First-principles data

[OFR2] SrGe2 in P-3m1: volume = 24.7 Å³/atom; vs experiment: volume = 25.11 Å³/atom (diffraction)
[LAK] orthorhombic Ni3B (trinickel boride) in #62: volume = 9.6 Å³/atom; vs experiment: volume = 9.48 Å³/atom (293 K, diffraction)
[MACE-MPA-0 (a learned potential that was trained on PBE), at its own relaxed structure and not DFT's] orthorhombic Ce1 Pt1 in #63: volume = 23.6 Å³/atom; vs experiment: volume = 23.78 Å³/atom (diffraction)
[AM05] Tl4Nb2S11 in P-1: volume = 26.8 Å³/atom; vs experiment: volume = 25.44 Å³/atom (diffraction)
[vdW-DF2] Tl2S in R3 (remark: it relaxed far from the starting structure): volume = 36.1 Å³/atom; vs experiment: volume = 28.91 Å³/atom (diffraction)
[SCAN] hcp technetium: volume = 14.1 Å³/atom; vs experiment: volume = 14.30 Å³/atom (diffraction)
[PBEsol, at 300 K with vibrations, on the crystal relaxed again in that] skutterudite iridium triarsenide: volume = 19.2 Å³/atom; vs experiment: volume = 18.97 Å³/atom (diffraction)
[r2SCANh] CdI2-type hafnium ditelluride: volume = 32.5 Å³/atom